First-principles data

Formula, Space group, Case, Theory, Result, experiment
CGe₄Pb₃Sn₂, "R3m, #160", -, PET-MAD-S 1.6 (machine-learned potential), formation enthalpy 0.44 eV atom⁻¹, -
Ag3Sn, P-6m2, at 10 GPa, LDA, mean atomic volume 16.7 Å3/atom, Ag3Sn (Pmmn) at ambient pressure: volume = 18.49 Å³/atom (diffraction)
GaPt₇, "Fm3̄m, #225", -, GFN1-xTB (tight binding), bulk modulus B 184 GPa, -
rutile titanium(IV) oxide, "P4₂/mnm, #136", under 5 GPa pressure, GGA-PBE, frequency of the lowest Γ-point optical mode (negative values denote imaginary frequencies) 70.46 cm-1; direction-averaged optical dielectric constant 7.903; direction-averaged n(0) 2.811, "TiO2 (rutile, P42/mnm) at ambient pressure: electronic permittivity = 7.37 (weighted mean over directions), refractive index = 2.903 (at 589 nm, higher of two principal indices)"
cesium lead iodide dibromide, "P4/mmm, #123", -, HSE, calculated band gap Eg 1.99 eV, -
GST225, "Cm, #8", "biaxial ε∥ = -1%, (001) plane", MACE-MPA-0 (machine-learned potential), mean atomic volume 32.1 Å3/atom, -
Co₄NiSi₁₀, "Immm, #71", "biaxial ε∥ = -0.8%, (001) plane", LDA, density of states N(E) averaged over approximately EF ± 0.4 eV 0.293 states/eV per atom, -
Co3PtSi4, R3, -, GGA-PBEsol, density of states N(E) averaged over approximately EF ± 0.2 eV 0.426 states/eV per atom, -